Simulation summary

L-Mg₂NF / MS-B86bl / volume 11 Å³ per atom; vs observed: volume 11.00 Å³/atom (diffraction)
hexagonal diamond Si (P63/mmc) / PBEsol / volume 20 Å³ per atom; vs observed: Si (Fd-3m): volume 20.02 Å³/atom (298 K, diffraction)